{"formula": "rhombohedral ordered Sb2Se0.5Te2.5", "sg": "R-3m, No. 166", "xc": "HISS", "theoretical E_g [eV]": 0.47}
{"formula": "orthorhombic ordered Ga0.6Al0.4N", "sg": "Imm2, No. 44", "lab value": "Ga0.6Al0.4N (alloy, wurtzite, P63mc): band gap 4.22 eV (film, 295 K, optical transmission)", "xc": "HSE06", "theoretical E_g [eV]": 3.77}